Simulation summary

Compound & Space group & Method & Volume [Å³/atom] & experiment \\
\hline
ZnPtTe2Br2 & P3m1 & r2SCAN+rVV10 & 27 & - \\
LiSrF₃ & R-3c, No. 167 & PBE0 & 12 & - \\
Ca₂EuWO₆ & R3, No. 146 & r2SCAN meta-GGA & 13 & - \\
KCrCl3 & P2/m & r2SCAN+rVV10 & 30 & - \\
Co₂As₂O₇ & P-31m, No. 162 & r2SCAN+U & 14 & Co2As2O7 (P-1): volume 11.81 Å³/atom (295 K, diffraction) \\
TlBaLaCuO₅ & P2₁, No. 4 & r2SCAN meta-GGA & 15 & - \\
Rb5AuSn4 & P-1 & r2SCAN meta-GGA & 45 & - \\
LuBi₃O₄Se₂ & P4mm, No. 99 & HSE06+D3 & 17 & - \\
C₇Cl₅F₃ & Cm, No. 8 & r2SCAN+rVV10 & 17 & - \\
BeClF & P4₁, No. 76 & r2SCANh & 18 & - \\
LiScPb & F-43m, No. 216 & r2SCAN meta-GGA & 26 & - \\
Lu4O5S & P21/m & r2SCAN meta-GGA & 14 & - \\
PbSeO₃ & Pc, No. 7 & DFT (PBE) & 17 & PbSeO3 (P21/m): volume 16.00 Å³/atom (diffraction) \\
CoMoTeO₆ & P2₁2₁2, No. 18 & r2SCAN+U+rVV10 & 13 & volume 12.94 Å³/atom (150 K, diffraction) \\
Li₂Nb₂CN₂ & P6₃mc, No. 186 & r2SCAN meta-GGA & 10 & - \\
CaPbSiO₅ & C2/c, No. 15 & DFT (PBE) & 14 & - \\